{"formula": "Sn3ZnO4", "sg": "Pmm2", "case": "-0.75% biaxial strain in the (001) plane", "xc": "PBE+D3(BJ)", "lattice parameter a [Å]": 3.789, "cell length b [Å]": 7.715, "unit-cell edge length c [Å]": 4.697, "D_calc [g/cm^3]": 5.872, "mean NN distance [Å]": 2.119, "shortest O nearest-neighbour distance [Å]": 1.992}
{"formula": "Mn2PtPd", "sg": "P4/mmm, tetragonal", "xc": "PET-OMat-S (machine-learned potential)", "remark": "not the ground state", "C11 [GPa]": 122.1, "C12 [GPa]": 151.9, "C13 [GPa]": 118.8, "C33 [GPa]": 153.4, "C44 [GPa]": 81.71}
{"formula": "Ca2TaSnO6", "sg": "P4/mmm, tetragonal", "xc": "MACE-MPA-0 (machine-learned potential)", "frequency of the lowest Γ-point optical mode (negative values denote imaginary frequencies) [cm-1]": -146.1}
{"formula": "MnFePd3Ni3", "sg": "P-4m2, tetragonal", "case": "+0.5% uniaxial deformation along [110]", "xc": "PBE", "average lateral strain [%]": -0.145}
{"formula": "SnGe3S2Se2", "sg": "Pm, monoclinic", "xc": "LDA", "hole effective mass (harmonic mean over directions) [mₑ]": 0.552}
{"formula": "Ta", "sg": "Im-3m", "xc": "PBEsol+SOC", "electronic DOS in a window of about ±0.2 eV centered on the Fermi energy [states/eV per atom]": 1.418, "mean magnitude of the group velocity on the Fermi surface [10⁵ m/s]": 5.707}
{"formula": "NaCdP", "sg": "P63mc, hexagonal", "xc": "LDA", "heat of formation [eV atom⁻¹]": -0.26}
{"formula": "Ba2CaIrO6", "sg": "Fm-3m, cubic", "measured": "a = 8.364 Å (298 K, diffraction)", "xc": "PBE", "remark": "not the ground state", "lattice parameter a [Å]": 8.449, "D_calc [g/cm^3]": 6.640, "mean NN distance [Å]": 2.190}
{"formula": "cubic TlBr", "sg": "Pm-3m, cubic", "measured": "formation enthalpy = -41.9 kcal/mol (298 K)", "xc": "PBE", "heat of formation [eV atom⁻¹]": -0.90}
{"formula": "AgO", "sg": "P42/mmc, tetragonal", "case": "biaxially strained by +1.5% in the (001) plane", "xc": "PBEsol", "electronic DOS in a window of about ±0.2 eV centered on the Fermi energy [states/eV per atom]": 0.425, "mean magnitude of the group velocity on the Fermi surface [10⁵ m/s]": 3.727, "strain energy Es [meV per atom]": 1.891, "half-trace of the in-plane stress tensor (compression negative) [GPa]": 1.649}
{"formula": "Eu2IrPd3Si4", "sg": "C222", "xc": "PBE+U", "lattice parameter a [Å]": 5.981, "cell length b [Å]": 5.996, "unit-cell edge length c [Å]": 10.14}
{"formula": "Na3ZrF8", "sg": "Cmcm", "xc": "SevenNet-l3i5+D3(BJ) (machine-learned potential)", "V/N [Å³ per atom]": 15.6}
{"formula": "L10 PtZn", "case": "under an applied pressure of 6 GPa", "xc": "MS2", "electronic DOS in a window of about ±0.2 eV centered on the Fermi energy [states/eV per atom]": 0.216, "mean magnitude of the group velocity on the Fermi surface [10⁵ m/s]": 11.68}
{"formula": "Rb2SiF6", "sg": "Fm-3m", "case": "+1% uniaxial strain along [111]", "xc": "PBEsol", "ε(0)": 5.5}
{"formula": "Ni2GeSi", "sg": "P4/mmm, tetragonal", "xc": "LDA", "remark": "doubtful: it relaxed to a cell whose proportions differ from the given one's by over 8%", "V/N [Å³ per atom]": 11.7}
{"formula": "Pb2TiSnO6", "sg": "P4/mmm, tetragonal", "xc": "PBE+U", "hole effective mass (harmonic mean over directions) [mₑ]": 0.486}